Simulation summary

MACE-MPA-0 (machine-learned potential) run on C15 ZrCo2 (remark: without LO-TO splitting) finished: ω_max(Γ) = 278 cm-1
DFT-HSE06 run on Cs2SiS3 [C2/m], ε_[100] = +3%, uniaxial finished: theoretical minimum direct band gap = 4.084 eV, strain-induced change in total energy = 1.929 meV atom⁻¹, applied uniaxial stress (σ > 0 for tension) = 0.607 GPa
DFT-r2SCAN run on CsCoS2 [R3m] finished: θD from elastic constants = 345.7 K
LC-ωPBE run on C40 chromium disilicide, under biaxial strain of +1.5% in the (0001) plane, other dimensions fixed finished: theoretical bandgap energy = 5.9 eV [expt.: unstrained CrSi2 (P6222): band gap = 0.3 eV (approximate)]
DFT (LDA) run on W2VSe4Te2 [P3m1] (remark: doubtful: it includes the strain energy of another functional's geometry) finished: formation energy from the elements = -0.5 eV per atom
DFT-HSE06 run on KCN (potassium cyanide) [R3m], 10 GPa finished: cell volume per atom = 15 Å³/atom
DFT-PBEsol run on MnGaGe [P4/nmm], +1.2% biaxial strain in the (001) plane finished: strain along the (001) plane normal = -0.651 %
DFT (LDA) run on MnCN2 [P63/mmc] (remark: not the ground state; doubtful: it relaxed to a cell whose proportions differ from the given one's by over 8%) finished: cell volume per atom = 8 Å³/atom
PBEsol+DMFT run on Ti3S5Te [P31m] finished: theoretical bandgap energy = 0.0 eV
DFT-PBEsol run on Y2Zn17 [R-3m], +2.4% (0001) biaxial strain finished: electronic density of states near the Fermi level (within about 0.4 eV) = 0.255 states/eV per atom, strain-induced change in total energy = 10.13 meV atom⁻¹, mean in-plane normal stress in the tension-positive convention = 4.766 GPa
BEEF-vdW run on KNiAu3C6N6 [P312] finished: formation energy from the elements = 0.1 eV per atom
GFN1-xTB (tight binding) run on Ga4Al2P3As3 [Pm], +3.6% uniaxial strain along [100] finished: cell volume per atom = 23 Å³/atom
DFT-PBEsol run on BaMgPb [P4/nmm] finished: bulk elastic modulus = 31 GPa
DFT-r2SCAN run on MoCu3S4 [Imm2] finished: cell volume per atom = 19 Å³/atom
SCAN run on TiMoS2Te2 [P3m1] (remark: doubtful: it includes the strain energy of another functional's geometry) finished: formation energy from the elements = -0.8 eV per atom
r2SCAN+D3(BJ) run on Ga5Al3Se7S [P3m1], 1 GPa finished: electron band mass = 0.60 mₑ
vdW-DF run on MgCd3Se4 [C2/m], ε_[100] = +3%, uniaxial finished: electronic density of states near the Fermi level (within about 0.2 eV) = 0.075 states/eV per atom
AM05 run on demicheleite-(I) (bismuth thioiodide) [Pnma] finished: hole effective mass mh* harmonically averaged over directions = 0.946 mₑ
DFT-PBEsol run on UNi6Ge6 [P6/mmm] finished: electronic density of states near the Fermi level (within about 0.4 eV) = 1.024 states/eV per atom, spin polarization near the Fermi level = 34.39 %, Voigt–Reuss–Hill shear modulus = 54.24 GPa, Hill Young's modulus EH = 146.4 GPa, C11 = 218.7 GPa, C12 = 132.7 GPa
HISS run on ZrSe2 (zirconium(IV) selenide) [R3m] finished: theoretical minimum direct band gap = 1.854 eV [expt.: ZrSe2 (P-3m1): smallest direct gap = 1.61 eV]
DFT-r2SCAN run on In2AsSb [Cm] finished: E − E(Pmc21 ordering) = 12.73 meV atom⁻¹
r2SCAN+D3(BJ) run on Hf2SnS4Se2 [P3m1], +0.75% (0001) biaxial strain finished: strain along the (0001) plane normal = -0.402 %
DFT-PBEsol run on Hf3NbFe4 [P4/mmm] finished: C44 = 60.87 GPa, Poisson's ratio (Voigt–Reuss–Hill average) = 0.330, longitudinal sound velocity vl (polycrystalline) = 4.923 km s⁻¹, polycrystalline transverse sound velocity = 2.482 km s⁻¹, θD from elastic constants = 338.9 K
MGGAC run on Heusler Co2MnGa [Fm-3m], -2.4% uniaxial strain along [110] finished: electronic density of states near the Fermi level (within about 0.2 eV) = 0.653 states/eV per atom, Fermi-surface average of vF = 2.318 10⁵ m/s, spin polarization near the Fermi level = 15.03 %, max. atomic spin moment ms = 3.106 μB [expt.: unstrained Co2MnGa (L21, Fm-3m): ordered moment = 3 μB (for Mn)]